{"formula": "ordered HgSe₀.₂₅S₀.₇₅", "sg": "P4̄3m", "xc": "Stillinger-Weber (force field)", "polycrystalline longitudinal elastic wave velocity v_l [km/s]": 3.459, "polycrystalline shear wave velocity [km/s]": 1.700, "Debye temperature from elastic constants [K]": 192.2}
{"formula": "ScInO3", "sg": "R3c", "xc": "PBEsol", "mean atomic volume [Å³ per atom]": 12.1}
{"formula": "CdBeSeTe", "sg": "P3m1", "xc": "HSE06+D3(BJ)", "calculated bandgap [eV]": 1.23}
{"formula": "Co3NiAl4", "sg": "R3", "case": "-1.5% uniaxial strain along [11-20]", "xc": "PBE", "DOS within ~0.2 eV of E_F [states/eV per atom]": 0.762, "E_strained − E_unstrained [meV/atom]": 1.549, "uniaxial stress σ (positive in tension) [GPa]": -2.664}
{"formula": "ordered Mg₀.₂₅Zn₀.₇₅O", "sg": "Cm", "xc": "PBEsol", "calculated minimum direct band gap [eV]": 1.233, "observed": "Mg0.25Zn0.75O (alloy, wurtzite, P63mc): band gap = 3.8 eV (film, 300 K, optical absorption)"}
{"formula": "TiNb7N8", "sg": "Pmmm", "xc": "PBEsol", "mean atomic volume [Å³ per atom]": 10.4}
{"formula": "NaCuSc₂Te₄", "sg": "P4/mmm", "xc": "PBE", "formation energy [eV atom⁻¹]": -0.77}
{"formula": "Ru6GeSi", "sg": "P4/mmm", "xc": "RPBE", "remark": "doubtful: it includes the strain energy of another functional's geometry", "formation energy [eV atom⁻¹]": 0.15}
{"formula": "PdIn", "sg": "Pm-3m", "xc": "PBE", "DOS within ~0.2 eV of E_F [states/eV per atom]": 0.386}
{"formula": "InSn", "sg": "P6₃/mmc", "xc": "PBEsol", "K_0 [GPa]": 46}
{"formula": "orthorhombic BTO", "xc": "GW (G₀W₀@LDA)", "calculated bandgap [eV]": 3.79, "observed": "BaTiO3 (P4mm): band gap = 3.2 eV (undoped)"}
{"formula": "Si₄CSn₃", "sg": "Pm", "case": "at p = 1 GPa", "xc": "r²SCAN", "calculated bandgap [eV]": 0.00}
{"formula": "Ba₂FeNbO₆ (BFN)", "sg": "P4/mmm", "case": "(001) plane strained biaxially by -1.5%", "xc": "PBEsol", "remark": "not the ground state", "strain along the (001) plane normal [%]": 1.566}
{"formula": "LaLuAl₂O₆", "sg": "Imm2", "xc": "PBE", "electron band mass [m0]": 0.78}
{"formula": "GaY₂BN₄", "sg": "P3m1", "xc": "PBE", "electron band mass [m0]": 0.21}
{"formula": "GeSi5", "sg": "Cm", "case": "+1.2% biaxial strain in the (001) plane", "xc": "r²SCAN", "d_max from Ge to its first coordination shell [Å]": 2.433, "strain along the (001) plane normal [%]": -0.570}
{"formula": "Sc₂InAl₃N₆", "sg": "Cm", "case": "-4.5% biaxial (001) strain at constant perpendicular cell length", "xc": "r²SCAN", "calculated minimum direct band gap [eV]": 2.368}
{"formula": "KSrCO3F", "sg": "P-6m2", "case": "+3% uniaxial strain along [0001]", "xc": "PBE+D3(BJ)-ATM", "ε(0)": 10.4}
{"formula": "IrRhAl₂", "sg": "P4/mmm", "case": "+2% biaxial (001) strain at constant perpendicular cell length", "xc": "PET-OMat-S (machine-learned potential)", "E_strained − E_unstrained [meV/atom]": 15.12, "mean biaxial stress (tension positive) [GPa]": 8.524}
{"formula": "Ca₂CuSbO₄", "sg": "P4/mmm", "case": "at p = 5 GPa", "xc": "LDA", "DOS within ~0.2 eV of E_F [states/eV per atom]": 0.201}
{"formula": "CrPCl", "case": "atomically thin sheet, +3% in-plane uniaxial strain perpendicular to the shortest lattice vector, other dimensions fixed", "xc": "HSEsol", "remark": "doubtful", "VBM depth below vacuum [eV]": 7.00}
{"formula": "FeCoNi₂", "sg": "Pmma", "xc": "EAM (force field)", "remark": "without LO-TO splitting", "maximum zone-center phonon frequency (no LO-TO splitting) [1/cm]": 311}
{"formula": "ordered Sn₀.₂₅Si₀.₇₅O₂", "sg": "C2", "xc": "rigid-ion Morse (force field)", "mean atomic volume [Å³ per atom]": 14.8}
{"formula": "Pt₄Au₃", "sg": "R3m", "xc": "PET-OMat-S (machine-learned potential)", "formation energy [eV atom⁻¹]": 0.01}
{"formula": "AuInTe2", "sg": "P3m1", "xc": "r²SCAN", "remark": "doubtful", "average Fermi velocity [10⁵ m/s]": 3.313}
{"formula": "ordered Sn₀.₁Si₀.₄Ge₀.₅", "sg": "I4̄", "case": "uniaxial strain ∥ [001]: +1%", "xc": "PET-MAD-S 1.6 (machine-learned potential)", "mean atomic volume [Å³ per atom]": 22.7}
{"formula": "zinc-blende CuCl", "sg": "F-43m", "case": "started as R3m", "xc": "CHGNet 0.3.0 (machine-learned potential)", "Voigt–Reuss–Hill shear modulus [GPa]": 5.39, "VRH-averaged elastic modulus E [GPa]": 15.71, "relative energy vs. the wurtzite polymorph [meV/atom]": -1.77, "Voigt-Reuss-Hill Poisson ratio ν_VRH": 0.458, "polycrystalline longitudinal elastic wave velocity v_l [km/s]": 4.076, "polycrystalline shear wave velocity [km/s]": 1.136, "observed": "shear modulus = 8.9 GPa, Young's modulus = 24.8 GPa, Poisson's ratio = 0.396 (zincblende, Hill average from single-crystal stiffnesses, ultrasonic pulse), longitudinal speed of sound = 3.512 km/s (zincblende, Hill average from single-crystal stiffnesses, ultrasonic pulse), transverse speed of sound = 1.456 km/s (zincblende, Hill average from single-crystal stiffnesses, ultrasonic pulse)"}
{"formula": "WPtSi", "sg": "Amm2", "case": "on the lattice of WNiSi", "xc": "PBE", "DOS within ~0.4 eV of E_F [states/eV per atom]": 0.473}
{"formula": "Mg₃Cd₄HgS₈", "sg": "Pm", "case": "with the lattice vectors of Mg₃Cd₄HgSe₈", "xc": "HSE06@PBE", "calculated bandgap [eV]": 2.04}
{"formula": "Ti2AuCuSi4", "sg": "P-4m2", "xc": "PET-MAD-S 1.6 (machine-learned potential)", "minimum optical phonon frequency ω_min at the Γ point (imaginary modes negative) [1/cm]": 73.21}
{"formula": "Ti3InN", "sg": "Pm-3m", "case": "+0.75% uniaxial strain along [110]", "xc": "vdW-DF-cx", "remark": "without LO-TO splitting", "maximum zone-center phonon frequency (no LO-TO splitting) [1/cm]": 611}
{"formula": "FePt2Mn", "sg": "Pmmm", "case": "-3% uniaxial strain along [010]", "xc": "PBEsol", "total magnetic moment per atom [μ_B/atom]": 0.00}